Simulation summary

We ran DFT-r2SCAN on AlGaNSb [Cm, No. 8] (50% unlike-species pairs, Cm ordering) (remark: doubtful: a label or description may not fit the structure that was computed) and found that its calculated bandgap energy is 0.0 eV.
When PbSnFe10 [C2/m, No. 12] is calculated with WC, the calculated bandgap energy is 0.0 eV.
When MnSO4 [C2/c] is calculated with PBEsol+DMFT (remark: not the ground state), the calculated bandgap energy is 5.3 eV.
We ran r²SCAN+D3(BJ) on arsenious sulfide (As2S3) [P-1, No. 2] (+1% [010] uniaxial strain) and found that its hole effective mass m_h* harmonically averaged over directions is 1.387 m_0, its total energy per atom referenced to zero strain is 0.122 meV/atom and its axial stress under uniaxial loading (tensile positive) is 0.224 GPa.
When In2Zr3S6 [C2/m, No. 12] (-2.25% biaxial (010) strain at constant perpendicular cell length) is calculated with DFT-r2SCAN, the average DOS within approximately ±0.4 eV of the Fermi level is 0.359 states/eV per atom, the total energy per atom referenced to zero strain is 8.361 meV/atom and the avg. in-plane stress (+ = tension) is -2.528 GPa.
Experiment gives SnF4 (I4/mmm) a volume of 13.01 Å³/atom (diffraction). When SnF4 [I-43m] is calculated with r²SCAN+D3(BJ) (remark: doubtful: two programs disagree under rev-vdW-DF2), the mean atomic volume is 13 Å³ per atom.
We ran DFT-PBEsol on Mg2KF5 [Immm, No. 71] (remark: doubtful) and found that its hole effective mass m_h* harmonically averaged over directions is 3.407 m_0.
When Al2MgSe2Te2 [C2, No. 5] is calculated with DFT-HSE06, the θ_D from elastic constants is 232.3 K.
We ran DFT-r2SCAN on MoW5Nb [Fmm2, No. 42] (+1% (010) biaxial strain) and found that its mean atomic volume is 16 Å³ per atom.
We ran DFT-HSE06 on Pt2BaP [I41/amd, No. 141] (+3% (110) biaxial strain) and found that its calculated bandgap energy is 0.0 eV.
When Fe2TeSeS2 [Pm] (at 12 GPa) is calculated with DFT-PBEsol, the mean atomic volume is 15 Å³ per atom.
We ran DFT-PBEsol on SnHf6Si [Pm-3, No. 200] and found that its mean atomic volume is 20 Å³ per atom.
When SnInNi [P4mm, No. 99] (under 4 GPa) is calculated with DFT-PBEsol (remark: doubtful), the average DOS within approximately ±0.2 eV of the Fermi level is 0.376 states/eV per atom.
When SnHf2S5Se [P3m1, No. 156] is calculated with N12-SX, the calculated bandgap energy is 1.3 eV.
When VTiHf2O8 [Pmm2, No. 25] (-1.6% [010] uniaxial strain) is calculated with DFT-PBEsol, the average DOS within approximately ±0.4 eV of the Fermi level is 0.245 states/eV per atom, the spin polarization around the Fermi energy is 85.23 %, the largest atomic spin magnetic moment is 0.934 μ_B, the total energy per atom referenced to zero strain is 2.536 meV/atom and the axial stress under uniaxial loading (tensile positive) is -3.902 GPa.
When xenon (Xe) [Fmmm, No. 69] is calculated with SCAN+rVV10, the energy relative to hcp is 26.98 meV/atom.